{"compound": "IrF4", "space_group": "#43", "system": "+0.5% equibiaxial strain in (100)", "method": "DFT (r2SCAN)", "volume [Å³/atom]": 12.8}
{"compound": "Ga2In2BAs5", "space_group": "#160", "method": "PET-OMAD-S (machine-learned potential)", "volume [Å³/atom]": 23.0}
{"compound": "Zr3NbAl2C2", "space_group": "P-3m1", "system": "P-3m1 order with 0% unlike pairs", "method": "DFT (r2SCAN)", "volume [Å³/atom]": 16.6}
{"compound": "wurtzite ZnTe", "space_group": "#186", "system": "-1.5% equibiaxial strain in (11-20)", "method": "DFT (r2SCAN)", "volume [Å³/atom]": 28.1, "expt.": "unstrained ZnTe (P63mc): volume = 27.59 Å³/atom (diffraction)"}
{"compound": "LiRb2AsF6", "space_group": "#225", "method": "hybrid DFT (HSE06)", "volume [Å³/atom]": 15.0}
{"compound": "Sr4AgAuO6", "space_group": "Cmcm", "system": "at 20 GPa", "method": "DFT (r2SCAN)", "volume [Å³/atom]": 13.5}
{"compound": "SnPtS4", "space_group": "P-4m2", "system": "+1% uniaxial strain along [001]", "method": "DFT (r2SCAN)", "volume [Å³/atom]": 22.2}
{"compound": "half-Heusler NiYSb", "method": "DFT-PBEsol", "volume [Å³/atom]": 20.6, "expt.": "volume = 20.96 Å³/atom (diffraction)"}
{"compound": "Ga3In2As2P3", "space_group": "#44", "method": "DFT (r2SCAN)", "volume [Å³/atom]": 23.3}
{"compound": "PtCo4Nb", "space_group": "#216", "method": "DFT (r2SCAN)", "remark": "doubtful", "volume [Å³/atom]": 12.6}
{"compound": "trigonal BaSi2", "space_group": "P-3m1", "system": "-0.75% biaxial strain in the (11-20) plane", "method": "DFT (r2SCAN)", "volume [Å³/atom]": 25.2, "expt.": "unstrained BaSi2 (P-3m1): volume = 25.20 Å³/atom (diffraction)"}
{"compound": "RaN2", "space_group": "C2/c", "system": "+1.5% biaxial strain in the (010) plane", "method": "PET-MAD-S 1.6 (machine-learned potential)", "volume [Å³/atom]": 20.7}